## monticellite (CaMgSiO4) (space group Pnma)
HSE06 with spin-orbit coupling where it matters, at 300 K results
density of states effective mass for electrons m_de with the HSE06 hybrid functional: 0.46 m_e

## ErZr2Fe9 (space group No. 166)
r2SCAN results
remark: 4f moments left out
largest atomic magnetic moment: 2.66 μ_B
spontaneous magnetization: 1.22 T
absolute spin polarisation at the Fermi level: 33 %
energetic preference for ferromagnetism over the lowest-lying alternative ordering: 116 meV per magnetic atom

## Nb2B3 (space group No. 63), dilute-limit Si incorporation
r2SCAN results
dissolution energy of silicon: 1.20 eV
Si solution enthalpy at saturation: 1.40 eV
relaxation volume of the Si solute: 7.8 Å³

## ZrPtZn (210) surface (space group No. 62)
r2SCAN results
remark: on (210), O next to Zr, H to Pt and Zr
H2O dissociation barrier relative to the adsorbed molecule at the r2SCAN level: 0.33 eV
r2SCAN TS energy for H2O dissociation relative to the gas-phase molecule and clean surface: -0.74 eV
r2SCAN energy of H2O fragments coadsorbed on neighboring sites: -2.17 eV

## Ba3SrRu2O9 (space group No. 15)
r2SCAN+rVV10 results
largest atomic magnetic moment: 1.42 μ_B
spontaneous magnetization: 0.00 T
energetic preference for ferromagnetism over the lowest-lying alternative ordering: -61 meV per magnetic atom

## NiSn2 (space group No. 58)
r2SCAN results
formation energy per atom: -0.1 eV/atom

## D022 hafnium trialuminide (112) surface (space group No. 139)
r2SCAN results
remark: on (112), with the saddle 0.31 eV below the gas
energy barrier for dissociating gaseous H2O on the surface (r²SCAN): 0.00 eV

## Zn8NiSc15O32 (space group No. 12)
HSE06 results
remark: the magnetic order is undecided
largest atomic magnetic moment: 0.91 μ_B
spontaneous magnetization: 0.02 T

## Nb3Te4S2 (space group No. 12)
r2SCAN+rVV10 results
elongation of the Wulff shape: 1.11
flatness of the equilibrium crystal habit: 2.83
proportion of the equilibrium particle surface occupied by the dominant facet type: 54 %
average surface energy γ_avg of the Wulff particle: 0.379 J/m²
formation energy of a 5 nm nanoparticle: -0.668 eV/atom
Wadell sphericity of the Wulff polyhedron: 0.76

## La3Mg7Ga4 (space group C2/m)
r2SCAN results
theoretical density: 4.31 g/cm3
E_compound − E_competing phases: 18 meV atom⁻¹
cohesion energy: 2.92 eV/atom
DOS at the Fermi level: 0.41 per eV per atom

## α-antimony(III) telluride, scheme: MBD-FI, parts: layers
HSE06+TS (on r2SCAN+D4's structures) results
HSE06+TS exfoliation energy: 16.9 meV/Å^2

## Zr15TiO32 (space group No. 1), nonmagnetic calculation
r2SCAN results
formation energy per atom: -3.7 eV/atom

## Mn3Co20B6 (space group No. 225)
r2SCAN results
elongation of the Wulff shape: 1
flatness of the equilibrium crystal habit: 1
average surface energy γ_avg of the Wulff particle: 2.49 J/m²
formation energy of a 5 nm nanoparticle: 0.056 eV/atom
Wadell sphericity of the Wulff polyhedron: 0.97

## CuIn3Sb2Te2 (space group No. 115)
HSE06 results
calculated VBM–CBM gap: 0.6 eV

## CdI2-type palladium ditelluride
rev-vdW-DF2 results
volume per atom: 25 Å³ per atom
measured: volume = 23.90 Å³/atom (113 K, diffraction)

## lanthanum monogermanide (LaGe) (space group No. 62), (210) slab
r2SCAN results
vacuum work function: 3.2 eV

## MnCr2Te4 (space group No. 12)
r2SCAN+rVV10, for its lowest face results
surface energy γ: 0.42 J/m²
Φ: 4.88 eV

## Rb5NdO4 (space group No. 59)
r2SCAN results
volume per atom: 26 Å³ per atom

## CoPd (space group No. 123)
r2SCAN results
volume per atom: 13 Å³ per atom

## CaCu3S3 (space group No. 148), V_{Cu}[0] defect
r2SCAN results
change in net spin moment caused by a single vacancy: 0.00 μ_B

## ScRuAl (10-12) surface (space group No. 187)
r2SCAN results
specific surface energy: 1.2 J/m²

## rhodonite (CaMn4Si5O15)
r2SCAN+U results
K_0: 108 GPa

## LiUF5 (110) surface (space group No. 88)
r2SCAN+rVV10 results
specific surface energy: 0.5 J/m²

## YGaI (space group No. 164)
r2SCAN+rVV10 results
formation energy per atom: -1.2 eV/atom